First-principles data

crystal  symmetry  case  functional  remark  result  expt.
tetragonal VSn  I4/mmm  -  HSE06  -  mean density of states in a window of roughly ±0.2 eV centred on EF 0.513 states/eV per atom; Fermi-surface average of vF 4.201 10⁵ m/s  -
Cs2LiIrCl6  P-3m1  -  GGA-PBEsol  -  bulk modulus B0 13 GPa  -
tetragonal CaCo2SiSb  I4mm  -1.2% (001) biaxial strain  GGA-PBEsol  -  lowest optical phonon frequency at Γ (imaginary shown as negative) 152.0 cm-1  -
monoclinic Li2SrI4  C2/m  fixed Li2CaI4 cell  LC-ωPBE  -  lowest optical phonon frequency at Γ (imaginary shown as negative) 26.39 cm-1  -
Hf2AuAg3  P4mm  -  HSE06  doubtful: it includes the strain energy of another functional's geometry  E_f -0.13 eV/atom  -
tetragonal Hf2ZrCuN  P4/mmm  -  HISS  -  calculated bandgap 0.00 eV  -
MgZnCdHgSe4  I-4  -  MS-PBEl  -  atomic volume 27.2 Å³ per atom  -
orthorhombic Cd4Se3Te  Cmmm  -  GGA-PBEsol  -  E_f -0.40 eV/atom  -
tetragonal Mn4Al4Si3Ge  I4mm  -  LDA  -  calculated bandgap 0.00 eV  -
MnPt  P4/mmm  -  PBEsol+DMFT  -  largest paramagnetic-state d-shell local moment at long times 3.939 μ_B; maximum short-time (τ = 0) d-shell moment 4.042 μ_B  -
orthorhombic AlB2N3  Imm2  at 5 gigapascals  r²SCAN  -  cell parameter a 2.708 Å; unit cell dimension b 8.136 Å; c lattice constant 3.895 Å; mass per unit volume 3.507 g cm⁻³; mean nearest-neighbour distance 1.608 Å; minimum first-shell distance around B 1.564 Å  -
trigonal Ca2Au3  P-3m1  -  HSE06  -  calculated bandgap 0.00 eV  -
hexagonal TiSTe  P-6m2  fixed MoSTe cell  r2SCAN+D3(BJ)  doubtful  magnetic moment 0.12 μ_B/atom  -
rhombohedral CdZn4Te5  R3m  -  TPSS  -  harmonic mean of the directional hole effective masses 0.278 m_e  -
trigonal Sn3Pb2Si3  P3m1  -  HSE06  -  bulk modulus B0 50 GPa  -
monoclinic Pd2SiGe2  Cm  -  r²SCAN  without LO-TO splitting  maximum zone-center phonon frequency (no LO-TO splitting) 355 cm-1  -
tetragonal AgZr2Al  P4/mmm  -  PET-OMAD-S (machine-learned potential)  -  E_f -0.29 eV/atom  -
delafossite PdCoO2  R-3m  +1.2% shear strain between [11-20] and [0001]  revTPSS  -  mean density of states in a window of roughly ±0.2 eV centred on EF 0.156 states/eV per atom; Fermi-surface average of vF 5.404 10⁵ m/s  -
Ba3SrGe2Te8  Pm  -  r2SCAN+D3(BJ)-ATM  doubtful: it includes the strain energy of another functional's geometry  E_f -1.21 eV/atom  -
rhombohedral Ba3P2O8  R-3m  strained +2.25% in shear between [1-100] and [11-20]  r²SCAN  without LO-TO splitting  maximum zone-center phonon frequency (no LO-TO splitting) 1045 cm-1  unstrained Ba3P2O8 (R-3m): highest zone-centre phonon 1043 cm⁻¹ (powder, Raman)
tetragonal BaGaGeF  P4/nmm  -  SevenNet-0 (machine-learned potential)  -  bulk modulus B0 42 GPa  -
tetragonal CsRbLi2S2  P4mm  -  r²SCAN  -  E_f -1.40 eV/atom  -
CdHgSeTe  Pm  -  HSE06  -  atomic volume 32.3 Å³ per atom  -
rhombohedral Sn3GeSi  R3m  strained +1.8% in shear between [1-100] and [0001]  GFN1-xTB (tight binding)  -  total energy per atom referenced to zero strain 0.540 meV atom⁻¹; shearing stress 0.334 GPa  -